Calculated properties

GGA-PBEsol gives AuCs₃Rb₂Sb₂ (R3̄m) a theoretical band gap of 1.0 eV.
MS0 predicts that Si₂Ta (Cmcm) has a theoretical band gap of 0.0 eV. In experiments on Si2Ta (P6422), the band gap is 0 eV (a metal, no gap).